D022 VAl$_3$ by GGA-PBE -> calculated band gap E$_g$ 0.0 eV
MoTiN$_2$ in R3m, no. 160 by GGA-PBE -> DOS within ~0.2 eV of E$_F$ 0.561 states/eV per atom, mean Fermi velocity ⟨v$_F$⟩ 3.169 10⁵ m/s
Ge$_2$SiC in P$\bar{4}$m2, no. 115, under biaxial strain of -1.5% in the (001) plane by r2SCAN meta-GGA -> lattice strain Δd/d$_0$ of the (001) planes 0.963 %
CuAu-ordered GaAlN2 in P-4m2, +1% biaxial strain in the (001) plane by HSE06@PBE -> calculated minimum vertical band gap 4.111 eV
TiWN in P3m1, no. 156 by GGA-PBEsol -> ρ 11.41 g/cm³, average distance from each atom to its closest neighbor 2.073 Å, length of lattice vector a 2.979 Å, unit-cell parameter c 4.652 Å, mean bond length between the N site and its 6 nearest neighbours 2.081 Å
ordered ZnS$_{0.5}$Te$_{0.5}$ in P$\bar{4}$m2, no. 115, under biaxial strain of +2.4% in the (001) plane by optB86b-vdW -> calculated band gap E$_g$ 1.0 eV; vs experiment: unstrained ZnS0.5Te0.5 (alloy): band gap 2.36 eV
MoPt in Pmma, no. 51, under biaxial strain of +1.5% in the (010) plane by GGA-PBEsol -> length of lattice vector a 4.521 Å, lattice constant b 2.698 Å, unit-cell parameter c 4.986 Å, ρ 15.89 g/cm³, average distance from each atom to its closest neighbor 2.698 Å, shortest center-to-vertex distance in the Pt coordination polyhedron 2.698 Å; vs experiment: MoPt (Pmma): a = 4.475, b = 2.729, c = 4.914 Å (on the paper's own axes); unstrained MoPt (phase not stated): density 15.7 g/cm³ (approximate)
TiTaAl$_2$ in Pmmm, no. 47 by r2SCAN meta-GGA -> VRH Poisson's ratio 0.265, longitudinal wave speed c$_L$ in a polycrystal 5.893 km s⁻¹, transverse sound velocity v$_t$ of the polycrystalline aggregate 3.330 km s⁻¹, Debye temperature from elastic constants 435.3 K